Calculations on a 2D form of Bi₃SbS₂Te₄ (Cm) (layer number N = 1) with PBE0@PBE (remark: doubtful) yield an ionisation energy of 5.9 eV.
Calculations on α-Al₂O₃ (R3̄c) with DFT-LDA yield a maximum phonon frequency at Γ (simulation cell) of 754.4 cm-1.
Calculations on a Zn₃Li(0001) slab (P6₃/mmc) (thickness t = 6.6 Å) with DFT-LDA yield an average DOS within approximately ±0.2 eV of the Fermi level of 0.376 states/eV per atom.
With r²SCAN, we obtain for a BiPtHf(110) slab (I4mm) (thickness t = 7.2 Å) (remark: doubtful: it includes the strain energy of another functional's geometry) a γ_surf of 1.1 J m-2.
With GGA-PBE, we obtain for D019 Co₃Nb an average DOS within approximately ±0.2 eV of the Fermi level of 0.975 states/eV per atom.
Calculations on BiAgBa (P6₃/mmc) with GGA-PBE (remark: doubtful: it includes the strain energy of another functional's geometry) yield a ΔEf of -0.7 eV atom⁻¹.
With GGA-PBEsol, we obtain for MnFePtCo (P4mm) a cell length a of 2.825 Å, a unit-cell edge length c of 6.351 Å, a theoretical density of 11.95 g/cm³, an average nearest-neighbor distance ⟨dNN⟩ of 2.496 Å and a shortest interatomic distance of 2.425 Å.
Calculations on the (110) surface of Heusler Ru2TiSn (Fm-3m) (8.8 Å film) with GGA-PBEsol yield a WF of 4.4 eV.
Calculations on AlSc₂Ga₃N₆ (P31m) with GGA-PBE yield an electron effective mass of 0.23 m0.
Calculations on Ti₂ZrHfO₈ (Pmmm) with SevenNet-0+D3(BJ) (machine-learned potential) yield a ΔEf of -3.2 eV atom⁻¹.
Calculations on a NiVSi(110) slab (F4̄3m) (thickness t = 7.7 Å) with GGA-PBEsol yield a largest atomic spin magnetic moment of 0.001 μB and an average DOS within approximately ±0.2 eV of the Fermi level of 0.571 states/eV per atom.
With PET-OMAD-S (machine-learned potential), we obtain for Hg₂Mg₂SeTe₃ (Pm) a bulk modulus B0 of 38 GPa.
Calculations on V substituting for Ti (3-fold site) in Ti3AlC2 (P63/mmc) (1 in 24) with r²SCAN yield an average DOS within approximately ±0.4 eV of the Fermi level of 0.299 states/eV per atom.
In the lab, SnRb2Cl6 (Fm-3m) shows a refractive index of 1.665 (powder, at 589 nm, grain immersion in white light). With r2SCAN+D3(BJ)-ATM, we obtain for vacancy-ordered double perovskite SnRb₂Cl₆ a ⟨ε∞⟩ of 2.802, a directionally averaged long-wavelength refractive index of 1.674 and a signed birefringence (nε − nω) of 0.000.
Calculations on a CaBa₂B₂O₆(100) slab (C2/m) (thickness t = 4.2 Å) with GGA-PBEsol yield an ionisation energy of 3.7 eV.
Calculations on a Bi₂In₂Ni₃(110) slab (C2/m) (thickness t = 7.9 Å) with GGA-PBEsol yield an average DOS within approximately ±0.2 eV of the Fermi level of 0.607 states/eV per atom.
With GGA-PBEsol, we obtain for a CdMg₃(0001) slab (P6₃/mmc) (thickness t = 7.6 Å) a WF of 3.9 eV.
Calculations on a W₃VGe₂Si₆(100) slab (C2/m) (thickness t = 3.9 Å) with GGA-PBEsol yield a WF of 4.6 eV.
Calculations on Ti3NiSi4 (Pmc21) with DFT-LDA yield an average DOS within approximately ±0.4 eV of the Fermi level of 0.561 states/eV per atom.
With rigid-ion Morse (force field), we obtain for Zn₂SiO₄ (Pbam) a shear modulus (VRH average) of 92.53 GPa and a polycrystalline Young's modulus (Hill) of 240.7 GPa.
Calculations on Sn₃Si₃Ge₂ (Cm) with r²SCAN yield a ΔEf of 0.2 eV atom⁻¹.
Calculations on Sn_Al in Al₄As₃P (P4̄3m) (substituted fraction x = 1/16) with r²SCAN (remark: doubtful: it includes the strain energy of another functional's geometry) yield a ΔE_sub of 2.3 eV.
Calculations on NaLiTaNbO6 (R3) with GGA-PBEsol yield a harmonic mean of the directional hole effective masses of 2.858 m0.
Calculations on Cd_Al (site 2 of 2) in AlGaP₂ (R3m) (substituted fraction x = 1/8) with DFT-LDA (remark: doubtful) yield a total magnetic moment per cell of 0.491 μB and a largest atomic spin magnetic moment of 0.045 μB.
With GGA-PBEsol, we obtain for the (001) surface of GeSb (Fm-3m) (8.6 Å film) an average DOS within approximately ±0.2 eV of the Fermi level of 0.500 states/eV per atom.
Calculations on a ZnMg₃O₄(110) slab (P4/mmm) (thickness t = 4.2 Å) with GGA-PBEsol yield an electron affinity χ of 2.6 eV.
In the lab, Si (Ia-3) shows a = 6.636 Å (Si(III), cI16, metastable phase made under pressure). Calculations on Si (Ia3̄) with r²SCAN yield a cell length a of 6.644 Å.
Calculations on Mo_Nb⁰ (site 1 of 2) in ReMoNb₂S₈ (Pmm2) (24-atom cell, chemical potentials of the pure elements) with MACE-MPA-0 (machine-learned potential) (remark: doubtful: it includes the strain energy of another functional's geometry) yield a formation energy of 0.5 eV.
With DFT-LDA, we obtain for a neutral As vacancy in In2PAs (Pmm2) (under +1% of biaxial strain in the (100) plane ({110} on the underlying cubic axes), 32-atom cell) a mean radial shift ⟨Δr⟩ of the defect's first neighbours (negative if inward) of -0.328 Å and a displacement d_max of the most displaced host atom of 0.474 Å.
Calculations on P_S (site 2 of 3) in Sn₄S₇Se (R3m) (substituted fraction x = 1/14) with PW91 (remark: doubtful) yield a total magnetic moment per cell of 1 μB and a largest atomic spin magnetic moment of 0.394 μB.
Experiment gives bulk ZnS (sphalerite, F-43m) a band gap of 3.6 eV. Calculations on the (110) surface of sphalerite (ZnS) (thickness t = 7.7 Å) with HSE06@PBE yield a calculated smallest valence-to-conduction band gap at the same k-point of 3.635 eV.
Calculations on a sheet of 3R-MoS2 (R3m) (2 layers) with PBE+D3(BJ) yield an average nearest-neighbor distance ⟨dNN⟩ of 2.401 Å, a height difference Δz between the highest and lowest atoms of 9.159 Å and a mean layer spacing of 6.024 Å.